{"formula": "Na2TiWO6", "sg": "P4/mmm", "xc": "r2SCAN meta-GGA", "theoretical bandgap [eV]": 0.00}
{"formula": "Ti3WIrCu5", "sg": "Amm2", "case": "at 4 GPa", "xc": "WC", "N(E) within ~0.2 eV of E_F [states/eV per atom]": 0.691}
{"formula": "HfWVC3", "sg": "P3m1", "xc": "r2SCAN meta-GGA", "E_form [eV per atom]": -0.50}
{"formula": "TiS2", "sg": "P-3m1", "xc": "DFT (PBE)", "remark": "doubtful: it includes the strain energy of another functional's geometry", "structural energy difference relative to the Fd-3m form [meV per atom]": -7.25}
{"formula": "Fe5B2Si", "sg": "I4/mcm", "case": "+1.5% axial strain along [001] at fixed cross-section", "xc": "DFT (PBEsol)", "theoretical bandgap [eV]": 0.00, "expt.": "unstrained Fe5B2Si (I4/mcm): band gap 0 eV (metallic, no gap)"}
{"formula": "rocksalt NbC", "sg": "Fm-3m", "xc": "DFT (PBEsol)", "E_form [eV per atom]": -0.64, "expt.": "formation enthalpy -140.6 kJ/mol (face-centred cubic)"}
{"formula": "D023 ZrAl3", "sg": "I4/mmm", "case": "at 15 GPa", "xc": "r2SCAN meta-GGA", "N(E) within ~0.2 eV of E_F [states/eV per atom]": 0.237}
{"formula": "MoSeTe", "sg": "P-3m1", "xc": "GW (G0W0@PBE)", "remark": "doubtful", "theoretical smallest direct gap [eV]": 1.581}
{"formula": "NbMoTe4", "case": "two-dimensional (2D) nanosheet", "xc": "BLYP", "workfunction [eV]": 4.59}
{"formula": "GaSc2Al3N6", "sg": "Amm2", "xc": "r2SCAN meta-GGA", "crystallographic density D_x [g cm⁻³]": 4.659, "average nearest-neighbor distance [Å]": 2.019, "lattice parameter a [Å]": 4.303, "b [Å]": 4.312, "c [Å]": 12.47, "mean bond length between the Ga site and its 6 nearest neighbours [Å]": 2.135}
{"formula": "LiCo2Sn", "sg": "Fm-3m", "xc": "r2SCAN meta-GGA", "E_form [eV per atom]": 0.13}
{"formula": "WC-type VN", "sg": "P-6m2", "xc": "DFT (PBE)", "density of states at the Fermi level [states/eV per atom]": 0.139}
{"formula": "Pb3Se2Te", "sg": "P-3m1", "case": "(0001)-plane biaxial strain: -0.75%", "xc": "DFT (PBEsol)", "lattice strain perpendicular to the (0001) planes [%]": 0.819}
{"formula": "In3PAsSb", "sg": "Imm2", "xc": "DFT (PBEsol)", "lowest Γ-point phonon frequency excluding acoustic modes (imaginary reported as negative) [cm^-1]": 40.03}
{"formula": "CoPdSi2", "sg": "P21", "xc": "WC", "N(E) within ~0.2 eV of E_F [states/eV per atom]": 0.420}
{"formula": "ordered MoS1.5Se0.5", "sg": "P3m1", "case": "uniaxially strained by +3.6% along [11-20]", "xc": "PBE+D3(BJ)", "energy difference ΔE with respect to the unstrained lattice [meV per atom]": 13.08, "uniaxial stress (tension positive) [GPa]": 6.390}